DFT results

Crystal & Symmetry & Case & experimental value & Method & Volume [Å³ per atom] \\
\hline
Mg$_{2}$CdZnO$_{4}$ & I$\bar{4}$2m & (001)-plane biaxial strain: +1.6% & - & AM05 & 13.1 \\
SrRhGe3 & I4mm & at 5 GPa & - & vdW-DF-cx & 19.3 \\
ZrMo$_{2}$O$_{8}$ & C2/m & - & ZrMo2O8 (C2/c): volume = 13.00 Å³/atom (diffraction) & HSE06+D3(BJ) & 15.0 \\
Pb$_{2}$SnSTe$_{2}$ & P3m1 & - & - & HISS & 31.1 \\
TiSiC$_{2}$ & P6$_{3}$mc & (10$\bar{1}$0)-plane biaxial strain: -1.5% & - & MACE-MPA-0 (machine-learned potential) & 11.4 \\
Zr$_{4}$SiGe & I422 & - & - & LDA & 18.7 \\
Ta$_{4}$Au & I4/m & (110)-plane biaxial strain: +2% & - & HISS & 18.1 \\
CsSnBr$_{3}$ & R$\bar{3}$c & - & - & B3LYP & 42.1 \\
Ti$_{2}$In$_{2}$N & R$\bar{3}$m & - & - & r2SCAN+D3(BJ)-ATM & 16.3 \\
WV$_{3}$N$_{4}$ & Pmm2 & - & - & r²SCAN & 8.9 \\
SnGe4SSe4 & R3m & -2% uniaxial strain along [0001] & - & HSE06 & 23.5 \\
K$_{4}$CdP$_{2}$ & R$\bar{3}$m & - & - & WC & 35.3 \\
Ta5Mo & Cmmm & - & - & PET-OMat-S (machine-learned potential) & 17.8 \\
Mo$_{4}$Cu & I4/m & - & - & PET-OMat-S (machine-learned potential) & 15.2 \\
Ta$_{3}$Mo$_{3}$Al$_{2}$C$_{4}$ & P3m1 & - & - & PBEsol & 12.7 \\
HgCd$_{4}$SeTe$_{4}$ & R3m & (0001)-plane biaxial strain: +1.5% & - & PBEsol & 33.5 \\
SrY2O4 & Pnma & - & volume = 14.58 Å³/atom (diffraction) & SevenNet-l3i5 (machine-learned potential) & 15.0 \\
MgInZr$_{8}$Cu$_{2}$ & I4/mmm & - & - & r²SCAN & 21.0 \\
Pb$_{2}$GeSn & P3m1 & - & - & r2SCAN+SOC & 35.1 \\
In$_{3}$GaAs$_{4}$ & P$\bar{4}$m2 & (110)-plane biaxial strain: -0.75% & - & PBEsol & 26.6 \\
Li$_{2}$CdSiSe$_{2}$STe & Cm & - & - & r²SCAN & 24.5 \\
ε-InSe & - & - & - & r2SCAN+D3(BJ) & 29.6 \\
VRuRhZn & F$\bar{4}$3m & - & - & MACE-MPA-0 (machine-learned potential) & 13.6 \\
KAlS$_{2}$ & I$\bar{4}$m2 & - & - & r²SCAN & 22.6 \\